Calculated properties

formula & space group & method & remark & computed bandgap [eV] & expt. \\
\hline
Sr3BaSi2O8 & No. 4 & HSE06 & - & 6.44 & - \\
LuBO3 & No. 63 & PBE0 & - & 6.21 & - \\
Fe2Pr2O3S2 & No. 139 & HSE06 & 4f levels left out & 3.01 & - \\
Ga2NiO4 & No. 74 & r2SCAN+U & - & 2.05 & Ga2NiO4 (alloy, Fd-3m): band gap = 3.8 eV (film, spectroscopic ellipsometry) \\
MgCu2K3F9 & No. 63 & HSE06 & - & 4.23 & - \\
Bi4ThAc3 & No. 65 & r2SCAN & - & 0.00 & - \\
Tl2S & No. 164 & HSE06 & - & 0.00 & Tl2S (R-3): band gap = 1.2 eV \\
CsRbBi2 & P21 & HSE06 & - & 0.78 & - \\
vacancy-ordered double perovskite Cs2SnCl6 & Fm-3m & G0W0 with spin-orbit coupling & - & 5.62 & band gap = 3.9 eV (vacancy-ordered double perovskite) \\
BeLiP & No. 62 & TASK & - & 2.11 & - \\
In2GaN3 & Cmc21 & r2SCAN+rVV10 & - & 0.64 & - \\
BeCdSi2P4 & I-4 & HSE06 & - & 2.05 & - \\
BaMgTe2O6 & Cmcm & r2SCAN & - & 2.53 & - \\
InZn2NS2 & No. 44 & r2SCAN+rVV10 & - & 1.28 & - \\
BaPbSi2O6 & Cmcm & HSE06 & - & 5.14 & - \\
AlGaAuCuTe4 & No. 82 & HSE06 & - & 1.25 & - \\
Al2PSe & No. 164 & HSE06 & - & 1.74 & - \\
V3SbO10 & No. 7 & HSE06 & - & 3.09 & - \\
FeGaBP3O12 & P63 & r2SCAN+U & - & 3.12 & - \\
TaLuLiN3 & No. 5 & HSE06 & - & 2.07 & - \\
CdAs2 & No. 33 & HSE06 & - & 1.60 & CdAs2 (I4122): band gap = 1.0 eV (298 K) \\
HgLuF5 & No. 176 & PBE0 & - & 5.63 & - \\
marcasite-type RuP2 & - & HSE06 & - & 1.06 & optical gap = 1.0 eV (298 K, approximate, sintered sample, diffuse reflectance) \\
Cr3Fe2O12 & No. 14 & r2SCAN & - & 1.71 & - \\